DFT results

* ordered W0.5Mo0.5Se2, 2D sheet: PET-MAD-S 1.6 (machine-learned potential) lowest ω_opt(Γ) (< 0 if imaginary) 101.6 1/cm
* trigonal Si2CGe (P3m1, trigonal): PW91 density of states within about 0.2 eV of the Fermi energy 0.142 states/eV per atom
* tetragonal Be12Co (I4/mmm, tetragonal), -1% biaxial strain in the (001) plane: DFT (PBE) density of states within about 0.4 eV of the Fermi energy 0.166 states/eV per atom
* tetragonal MgV2O4 (I4_1/amd, tetragonal), -0.5% biaxial strain in the (001) plane: DFT (PBEsol) magnetic moment 0.00 μB/atom
* MnPdNi6 (P4/mmm): DFT (PBE) ρ_calc 9.064 g/cm³, average nearest-neighbor distance 2.527 angstrom, unit-cell edge length a 3.606 angstrom, lattice constant c 7.234 angstrom, avg. NN distance at the Pd site (12 neighbors) 2.576 angstrom
* CoTa2O6 (P42/mnm): PBE+U ΔEf -2.92 eV atom⁻¹
* orthorhombic IrHf2NbO8 (Cmm2, orthorhombic), +1.2% uniaxial strain along [100]: DFT-LDA calculated band-gap energy 0.32 eV
* cubic perovskite KNiF3, +1.2% uniaxial strain along [110]: DFT (PBE) volume 13.4 Å^3/atom
* ilmenite-type CoTiO3, -3% biaxial strain in the (10-10) plane: MACE-MPA-0 (machine-learned potential) volume 10.3 Å^3/atom; vs experiment: unstrained CoTiO3 (R-3): volume 10.31 Å³/atom (diffraction)
* ZrPtP2Br2 (Pm): rVV10 (remark: doubtful) density of states within about 0.2 eV of the Fermi energy 0.420 states/eV per atom
* hexagonal TaMoN2Cl2 (P-6m2, hexagonal): DFT-LDA density of states within about 0.2 eV of the Fermi energy 0.513 states/eV per atom
* B2 NiSi (Pm-3m): RPBE density of states within about 0.2 eV of the Fermi energy 0.339 states/eV per atom, mean Fermi velocity ⟨vF⟩ 6.739 10⁵ m/s
* hexagonal ZrNiAl (P-62m, hexagonal), +2% biaxial strain in the (11-20) plane: DFT (r2SCAN) density of states within about 0.2 eV of the Fermi energy 0.503 states/eV per atom
* GaTa (Cmmm), +3% uniaxial strain along [010]: DFT (PBE) unit-cell edge length a 3.510 angstrom, b-axis length 4.554 angstrom, lattice constant c 4.247 angstrom, ρ_calc 12.26 g/cm³, average nearest-neighbor distance 2.755 angstrom, shortest Ga–neighbor distance in the first coordination shell 2.755 angstrom
* monoclinic TiPd2NiSi4 (Pm, monoclinic): MACE-MPA-0 (machine-learned potential) lowest ω_opt(Γ) (< 0 if imaginary) 81.11 1/cm
* orthorhombic Pt3NiSi4 (Cmc2_1, orthorhombic): SevenNet-0 (machine-learned potential) (remark: without LO-TO splitting) highest Γ-point phonon frequency 354 1/cm